When Au2 Si5 Sr2 Zn1 (Amm2) (+1% strain along [100], no Poisson relaxation) is calculated with HSE06, the theoretical band gap Eg is 0.00 eV.
When Si1 Ta1 Zr1 (I4/mmm) is calculated with HSE06, the D(E) averaged from about 0.4 eV below to about 0.4 eV above EF is 0.392 states/eV per atom and the max. Γ phonon freq. (computed cell) is 360.1 cm⁻¹.
When Cd4 Se2 Te3 Zn1 (Imm2) is calculated with Stillinger-Weber (force field), the lowest optical-branch frequency at the BZ center (negative for an imaginary mode) is 42.14 cm⁻¹.
We ran HSE06 on C2 Ni1 Sc1 (Amm2) and found that its D(E) averaged from about 0.2 eV below to about 0.2 eV above EF is 0.162 states/eV per atom and its avg. Fermi velocity vF is 5.770 10⁵ m/s.
We ran PBEsol on N1 Nb1 O2 Sr1 (I4cm) (under uniaxial strain of +0.5% in the [110] direction) and found that its theoretical band gap Eg is 1.11 eV. Experimentally, unstrained N1 Nb1 O2 Sr1 (alloy, I4/mcm) has a band gap of 1.9 eV (optical absorption edge).
We ran PET-MAD-S 1.6 (machine-learned potential) on Ge1 Nb1 Si1 Ti1 (Pmm2) (remark: doubtful: it relaxed to a cell whose proportions differ from the given one's by over 8%) and found that its lowest optical-branch frequency at the BZ center (negative for an imaginary mode) is 154.8 cm⁻¹.
We ran HSE06 on As2 Ga1 In5 Sb4 (C2) (+4.5% (001) biaxial strain, out-of-plane dimension fixed) and found that its theoretical band gap Eg is 0.00 eV.
When Pb1 S2 Sn1 (R3m) is calculated with SevenNet-0 (machine-learned potential), the average volume per atom is 27.2 Å^3/atom.
We ran PBEsol on Ca1 Mg1 (Pm-3m) (in the CaZn lattice) and found that its e-ph coupling constant is 0.258 and its electron MFP at 300 K is 10.60 nm.
We ran r2SCAN+SOC on Co1 La1 P1 (I41md) and found that its D(E) averaged from about 0.2 eV below to about 0.2 eV above EF is 0.989 states/eV per atom.
We ran r2SCAN on As2 Ga5 Sb3 (Imm2) and found that its theoretical min. direct gap is 0.302 eV.
We ran LDA on Na2GeBr4 (Cmmm) and found that its formation energy from the elements is -1.40 eV atom⁻¹.
When Rh3 W1 (P63/mmc) is calculated with AM05+SOC, the D(E) averaged from about 0.4 eV below to about 0.4 eV above EF is 0.719 states/eV per atom.
We ran r2SCAN on Cd1 Si1 (Cmcm) and found that its theoretical density is 5.207 g/cm3, its mean nearest-neighbor separation is 2.485 Å, its a is 4.614 Å, its length of lattice vector b is 10.22 Å, its cell length c is 3.801 Å and its average distance from the Cd site to its 6 nearest neighbors is 2.997 Å.
We ran LDA on GeSe (Cmcm) (remark: doubtful: it includes the strain energy of another functional's geometry) and found that its formation energy from the elements is -0.14 eV atom⁻¹. Measurements on GeSe (Pnma) find a formation enthalpy of -50.3 kJ/mol (298.15 K, fluorine combustion calorimetry).
When wurtzite ZnO (P63mc) is calculated with PBEsol+U, the lowest optical-branch frequency at the BZ center (negative for an imaginary mode) is 98.42 cm⁻¹.
We ran WC on CsCl-type CoSi (-1.5% biaxial strain parallel to (001)) and found that its theoretical band gap Eg is 0.00 eV.
We ran r2SCAN+D3(BJ) on MgAl2S4 (R-3m) (remark: without LO-TO splitting) and found that its highest-frequency Γ mode without LO–TO splitting is 602 cm⁻¹.
We ran PET-OMat-S (machine-learned potential) on In3Al2GaP6 (C2/m) and found that its average volume per atom is 18.8 Å^3/atom.
When S1 Se1 Zn2 (I-42d) (-1% biaxial strain parallel to (110)) is calculated with DD-RSH-CAM, the theoretical min. direct gap is 3.364 eV.
We ran HSE06 on Ca4 Fe1 (Pm-3m) and found that its K0 is 20 GPa.
We ran PBEsol+SOC on TiVPd2Si4 (P4/mmm) and found that its D(E) averaged from about 0.2 eV below to about 0.2 eV above EF is 0.598 states/eV per atom.
We ran HSE06 on HfTiIr2Ag2Ga2 (P-4m2) (on the lattice of HfTiIr2Cu2Ga2) and found that its D(E) averaged from about 0.2 eV below to about 0.2 eV above EF is 0.492 states/eV per atom.
When H1 K1 Se1 (I4mm) is calculated with rev-vdW-DF2, the theoretical band gap Eg is 2.15 eV.